DFT-r2SCAN predicts that Ti4Al3 in P6/mmm has a volume of 16.2 Å³/atom.
DFT-PBEsol gives MgZnO$_{2}$ in Pmn2$_{1}$, orthorhombic (+0.8% biaxial strain parallel to (001)) a theoretical smallest direct gap of 1.736 eV. As measured, MgZnO2 (alloy, P63mc) has a band gap of 4.5 eV (film).